Calculated properties

Crystal  Symmetry  Functional  Remark  Enthalpy of formation [eV atom⁻¹]  experiment
monoclinic copper germanium sulphide  -  revPBE+D3  -  -0.30  formation enthalpy -213.7 kJ/mol, or -0.3691 eV/atom (298 K, EMF)
BST 50/50 (BaSrTi₂O₆)  Fm3̄m  vdW-DF3-opt2  -  -3.39  -
NdAlO3  R-3c  revPBE+D3  -  -3.26  formation enthalpy -1794.1 kJ/mol (perovskite, 298 K)
BaEu₂ZnO₅  Pnma  BLYP  -  -2.57  -
C40 CrSi2  P6222  vdW-DF3-opt2  -  -0.34  formation enthalpy -23.1 kcal/mol (298 K)
β-Ag₈SnSe₆  -  DFT-LDA  it relaxed far from the starting structure  -0.08  formation enthalpy -320 kJ/mol (from the EMF of concentration cells)
cyanospinel dipotassium tetracyanozincate  -  revPBE  -  -0.14  formation enthalpy -100 kJ/mol (298 K)
A15 Zr₃Au  -  BEEF-vdW, with its ensemble's spread  -  -0.30  -
orthorhombic iron disilicide  -  r2SCANh  -  -0.15  formation enthalpy -19.4 kcal/mol (β-lebeauite, 298 K)
BaNd₂ZnO₅  I4/mcm  r2SCAN+D3  -  -3.09  -
GdRh₂  Fd3̄m  revPBE+D3  -  -0.73  formation enthalpy -196.2 kJ/mol (powder, direct synthesis calorimetry)
trirutile zinc tantalate  -  r2SCAN, corrected for spin-orbit coupling  -  -2.78  -